DFT-PBE gives ferroelectric sodium nitrite (+2.25% shear strain between [010] and [100]) a computed smallest direct gap of 2.628 eV. In experiments on unstrained NaNO2 (Imm2), the optical gap is 3.14 eV (293 K).
r2SCAN+rVV10 gives cubic Tl₃TaO₄ (#217) an electron effective mass of 0.43 m_e.
DFT-PBEsol gives trigonal BaMg₂Sb₂ (#164) a lattice constant a of 4.762 Å, a lattice constant c of 8.058 Å, a density of 4.506 g/cm³ and a mean distance to the nearest neighbour of 3.008 Å. Experiment gives BaMg2Sb2 (P-3m1) a = 4.77, c = 8.1 Å (Al2CaSi2 type, X-ray diffraction) and a density of 4.47 g/cm³ (Al2CaSi2 type, X-ray density).
DFT-PBEsol predicts that cubic HfAu₂Sn (#225) has a volume of 19.3 Å³/atom.
PET-OMAD-S (machine-learned potential) predicts that trigonal GaInP₂ (#156) has a volume of 22.8 Å³/atom.
DFT-PBEsol gives CuIr (P-6m2) a density of 16.28 g/cm³, a mean distance to the nearest neighbour of 2.630 Å, a lattice constant a of 2.654 Å, a lattice constant c of 4.276 Å and a mean distance from the Cu site to its 12 nearest neighbours of 2.642 Å.
DFT-PBEsol predicts that CaBe2N2 (I4/mcm) has a density of 2.765 g/cm³, a mean distance to the nearest neighbour of 1.813 Å, a lattice constant a of 5.540 Å, a lattice constant c of 6.741 Å and a mean distance from the Ca site to its 16 nearest neighbours of 2.710 Å. Experimentally, it has a = 5.561, c = 6.88 Å (diffraction).
DFT-PBEsol predicts that half-Heusler TiPdSn (F-43m) has a lowest optical phonon at the zone centre (negative if imaginary) of 193.5 cm⁻¹, a mean lattice thermal conductivity at 300 K of 16.52 W/(m K) and a mean lattice thermal conductivity at 300 K with a single isotope of each element of 17.21 W/(m K).